Computed values

MEAM (force field) run on omega-Ti, (0001) plane strained biaxially by -1.5%, remaining dimensions unchanged (remark: without LO-TO splitting) finished: maximum zone-center phonon frequency (no LO-TO splitting) = 269 cm⁻¹
DFT-PBEsol run on BaLi5 (P6/mmm) (remark: without LO-TO splitting) finished: maximum zone-center phonon frequency (no LO-TO splitting) = 326 cm⁻¹
PET-MAD-S 1.6 (machine-learned potential) run on ZrNbCN (P3m1) (remark: without LO-TO splitting) finished: maximum zone-center phonon frequency (no LO-TO splitting) = 690 cm⁻¹
DFT-PBE run on B1 NaI (remark: without LO-TO splitting) finished: maximum zone-center phonon frequency (no LO-TO splitting) = 104 cm⁻¹; vs experimental value: NaI (Fm-3m): highest zone-centre phonon 115 cm⁻¹ (film, far-infrared transmission)